Calculations on Lu2Zr2BS3 [No. 164] with PBE yield an E_f of -1.5 eV atom⁻¹. With PBE, we obtain for BaCuSn [No. 194] a V/N of 31 Å3/atom. With HSE06, we obtain for AgHgOBr [No. 14] a computed electronic band gap of 1.8 eV. Calculations on BaTiS3 [No. 36] with PBE yield a V/N of 23 Å3/atom. In experiments on BaTiS3 (P63/mmc), the volume is 22.92 Å³/atom (diffraction). Calculations on SiO2 [P3121] with r2SCAN yield a V/N of 16 Å3/atom. As measured, SiO2 (P41212) has a volume of 14.36 Å³/atom (301 K, diffraction). Calculations on NaCrTe2 [No. 166] with PBE yield a largest atom-resolved magnetic moment of 3.06 μB, a saturation magnetic polarisation Js of 0.00 T and a lowest energy among non-FM spin configurations, referenced to FM of 0.0 meV per magnetic atom. When NaCrTe2 (P-3m1) is measured, the saturation moment per atom is 0.65 μB (single crystal, in a saturating field, 2 K, SQUID magnetometry). Calculations on Li2HgS2 [I4/mmm] with PBEsol yield an E_f of -0.9 eV atom⁻¹. With r2SCAN, we obtain for GdPtSi [No. 109] an E_f of -1.2 eV atom⁻¹. With r2SCAN, we obtain for MnNi6CuH [No. 216] a mass density of 8.74 g/cm^3, a cohesive energy per atom of 4.20 eV atom⁻¹ and a DOS at the Fermi level of 0.792 per eV per atom. Calculations on Ca2Co2SiC [No. 71] with r2SCAN yield a mass density of 3.91 g/cm^3, a cohesive energy per atom of 4.64 eV atom⁻¹ and a DOS at the Fermi level of 0.25 per eV per atom. With PBE, we obtain for Lu3Pt3AlSi2 [No. 189] a mass density of 12.31 g/cm^3, a signed distance to the hull of all other phases (positive above) of 45 meV atom⁻¹, a cohesive energy per atom of 5.75 eV atom⁻¹ and a DOS at the Fermi level of 0.40 per eV per atom. Calculations on MgTiSn [P4/nmm] with r2SCAN yield a net magnetic moment μ of 0.0 μB/atom. With r2SCAN, we obtain for CeB4 [No. 127] a largest atom-resolved magnetic moment of 0.22 μB, a saturation magnetic polarisation Js of 0.06 T and a Fermi-level spin polarization magnitude of 30 %. Calculations on AcNpO4 [No. 15] with r2SCAN yield a mass density of 9.30 g/cm^3, a signed distance to the hull of all other phases (positive above) of -32 meV atom⁻¹ and a cohesive energy per atom of 6.76 eV atom⁻¹. With r2SCAN, we obtain for Cs2Pt4Cd3 [Ibam] an E_f of 0.0 eV atom⁻¹. Calculations on NH4PBr3Cl [No. 2] with r2SCAN+D4 yield a mass density of 2.64 g/cm^3. With HSE06, we obtain for TiS2 [No. 72] a computed direct band gap of 2.10 eV. With optB86b-vdW, we obtain for GeAs4Te7 [No. 156] a mass density of 6.30 g/cm^3, a signed distance to the hull of all other phases (positive above) of 1 meV atom⁻¹ and a DOS at the Fermi level of 0.03 per eV per atom. Calculations on HfO(OH)Cl [No. 12] with HSE06 yield a computed direct band gap of 6.17 eV and a mass density of 5.55 g/cm^3. With r2SCAN, we obtain for BaRuP [No. 129] a mass density of 5.43 g/cm^3, a signed distance to the hull of all other phases (positive above) of -16 meV atom⁻¹, a cohesive energy per atom of 4.89 eV atom⁻¹ and a DOS at the Fermi level of 0.58 per eV per atom. Calculations on Ag2Au4S3 [No. 34] with r2SCAN+rVV10 yield a mass density of 9.13 g/cm^3, a signed distance to the hull of all other phases (positive above) of 19 meV atom⁻¹ and a cohesive energy per atom of 3.50 eV atom⁻¹. With r2SCAN+rVV10, we obtain for LiBaYSe3 [No. 11] a net magnetic moment μ of 0.0 μB/atom. Calculations on AlHTe [I4122] with HSE06 yield a computed direct band gap of 1.80 eV. With r2SCAN, we obtain for GaGe2As [No. 25] a mass density of 5.27 g/cm^3, a signed distance to the hull of all other phases (positive above) of 16 meV atom⁻¹ and a cohesive energy per atom of 3.58 eV atom⁻¹.